According to an optimally tuned hybrid, MgO [Fm-3m] has a computed band gap of 8.3 eV. In experiments on MgO (Fm-3m), the band gap is 7.8 eV (magnesia).
According to DFT (r2SCAN), a dilute Re solute in Ta48ReSi15 [P1] (remark: with the Re on Ta) has a heat of solution of the dopant of 0.01 eV, a heat of solution of the dopant at saturation of 1.04 eV, a change of volume by one atom of the dopant of -4.4 Å³ and a binding energy of the dopant with a vacancy of 0.17 eV.
At the DFT (r2SCAN) level, AlLiSi₂As₄ [No. 7] shows a computed band gap of 1.4 eV.
According to DFT (r2SCAN), ThZnAsN [R-3m] has a volume of 19 Å³ per atom.
At the r²SCAN+rVV10 level, BeKRbSiSe₄ [No. 22] shows a density of 3.59 g/cm³, an energy above competing phases of 3 meV/atom and a cohesive energy of 3.75 eV/atom.
At the DFT (r2SCAN) level, the rubidium tungsten oxide Rb₃W₂O₈ [No. 13] shows a formation energy of -2.2 eV per atom.
According to r²SCANh, Al₁₉Zn₂₀Sb₃As₂₀S₁₈ [No. 8] has a volume of 22 Å³ per atom.
According to DFT (r2SCAN), the titanium nitride Ti₅N₆ [No. 65] has a shear modulus of 184 GPa and a Young's modulus of 449 GPa.
At the an optimally tuned hybrid (PBE-based) level, B₅C₂N₅ [No. 8] shows a computed excess of the least direct gap over the band gap, by the optimally tuned hybrid of 0.00 eV, a tuned share of exact exchange at short range of 23.6 % and a spread of the Wannier function that it's tuned on of 2.33 Å².
At the evGW0 level, TiAl₆Zn₄MgO₁₆ [No. 166] shows a computed band gap of 6.2 eV.
At the DFT (r2SCAN) level, MoCa₂TeO₈ [No. 3] shows a formation energy of -2.3 eV per atom.
At the r²SCAN+rVV10 level, SnMg₂Se₂I₂ [No. 166] shows a magnetic moment of 0.0 μB per atom.
At the DFT (r2SCAN) level, Ruddlesden-Popper ZrBa₂O₄ shows a volume of 17 Å³ per atom. As measured, it has a volume of 17.16 Å³/atom (diffraction).
According to DFT (r2SCAN), the barium nickel boride Ba₂Ni₉B₆ [No. 166] has a formation energy of -0.2 eV per atom.
At the hybrid DFT (HSE06) level, the sodium zinc sulfide Na₄Zn₃S₅ [No. 62] shows a computed band gap of 3.2 eV.
According to r²SCAN+rVV10, HgTe [Pmmn] has a magnetic moment of 0.0 μB per atom.
According to r²SCANh, PbLu15Bi15PdO48 [R3] has a magnetic moment of 0.0 μB per atom.
According to the study of adsorption in HSE06+D4 (starting from r²SCAN's structures), the (010) surface of Cu2ZnGeSe2S2 [Pmn21] has an adsorption energy of H by HSE06+D4 of 1.11 eV.
According to DFT (r2SCAN), ordered Ge₀.₂₅Si₀.₇₅ [No. 166] has a shear modulus of 66 GPa and a Young's modulus of 159 GPa.
According to hybrid DFT (HSE06), Cd₉Te₇Se₂ [No. 36] has a computed least direct gap of 1.52 eV.
According to DFT (r2SCAN), In₂ZnCuNaTe₅ [No. 19] has a volume of 31 Å³ per atom.
According to DFT (r2SCAN), Re₂O₇ (perrhenic anhydride) [No. 148] has a bulk modulus of 13 GPa.
According to r²SCAN+rVV10, CuHf₂Ge₃Te [No. 129] has a density of 9.69 g/cm³, an energy above competing phases of 4 meV/atom, a cohesive energy of 5.18 eV/atom and a states at Fermi level of 0.37 per eV per atom.
According to hybrid DFT (HSE06), Li₂Cr₂O₇ (lithium bichromate) [No. 12] has a computed least direct gap of 3.77 eV.
At the DFT (r2SCAN) level, CsBaRu4As4 [P4/mmm] shows a magnetic moment of 0.0 μB per atom.
At the DFT (r2SCAN) level, the (203̄) facet of nickel copper germanide NiCu₄Ge [No. 11] (no spin) shows a surface energy of 1.4 J/m².
According to rev-vdW-DF2, the mercury titanium bromide Hg₃Ti₅Br₁₀ [No. 156] has a formation energy of -1.0 eV per atom.
According to DFT (r2SCAN), the scandium nickel arsenide ScNiAs [No. 62] has a volume of 15 Å³ per atom.
At the DFT (r2SCAN) level, CsCl-type RhSc shows a magnetic moment of 0.0 μB per atom.
At the PET-MAD, on structures that it relaxed and DFT didn't level, the (010) facet of mercury zinc platinum telluride HgZn₃₄PtTe₃₆ [No. 8] (remark: on the HgZn4PtTe6 side of (010), next to Pt) shows an energy of H2's fragments side by side by a learned potential, which relaxed the structures of -0.20 eV.
At the DFT (r2SCAN) level, intermetallic Hf₃Cu₂Sn [No. 63] (no spin) shows a volume of 19 Å³ per atom.
According to DFT (r2SCAN), PrRuGe2 [Cmcm] has a formation energy of -0.7 eV per atom.